First-principles data

## Sn<sub>2</sub>PtSe<sub>6</sub> (space group P-3m1), +1.2% uniaxial strain parallel to [11-20]
DFT-LDA results
mean atomic volume: 23 Å3/atom

## h-boron nitride (space group P6<sub>3</sub>/mmc), -1.5% isotropic strain within the (0001) plane
DFT-LDA results
mean atomic volume: 9 Å3/atom
experimental value: unstrained BN (P63/mmc): volume = 9.04 Å³/atom (diffraction)

## W<sub>4</sub>S<sub>3</sub>Se<sub>5</sub> (space group P3m1), +1% isotropic strain within the (0001) plane
PBE+D3(BJ) results
out-of-plane strain normal to (0001): -0.352 %

## Ga7AlN3As5 (space group Cm)
DFT (PBEsol) results
calculated band gap: 0.0 eV

## InLaNb<sub>2</sub>O<sub>7</sub> (space group I-4m2)
SevenNet-l3i5 (machine-learned potential) results
lowest optical phonon frequency at Γ (imaginary shown as negative): -52.20 cm-1

## MgZnSe<sub>2</sub> (space group P-4m2)
DFT (PBEsol) results
ε<sub>s</sub>: 9

## TiHfSiGe (space group Pmm2), fixed TiTaSiGe cell
DFT (PBEsol) results
calculated band gap: 0.0 eV

## FePtPd (space group P3m1)
DFT (PBE) results
remark: not the ground state
N(E) within ~0.2 eV of E<sub>F</sub>: 0.791 states/eV per atom
mean carrier speed at the Fermi energy: 4.531 10⁵ m/s
spin polarization near the Fermi level: -52.99 %
max. atomic spin moment m<sub>s</sub>: 3.029 μ_B
directionally averaged bare plasma frequency: 6.453 eV
ab-plane unscreened plasma frequency: 7.103 eV

## Pb2ZrRuO6 (space group Pmm2)
SevenNet-0 (machine-learned potential) results
lowest optical phonon frequency at Γ (imaginary shown as negative): -103.6 cm-1

## Ga<sub>4</sub>TeSe<sub>3</sub> (space group P3m1)
PET-OMAD-S+D3(BJ) (machine-learned potential) results
mean atomic volume: 24 Å3/atom

## W<sub>3</sub>Ag (space group Cmmm)
DFT (PBEsol) results
mean atomic volume: 16 Å3/atom

## TiMo<sub>2</sub>VS<sub>8</sub> (space group P-6m2)
PBE+D3(BJ) results
crystallographic density D<sub>x</sub>: 4.373 g cm⁻³
average nearest-neighbor distance: 2.389 Å
a-axis lattice constant: 3.180 Å
cell parameter along the c axis: 23.72 Å
Ti-site bond length averaged over the 6 nearest neighbours: 2.394 Å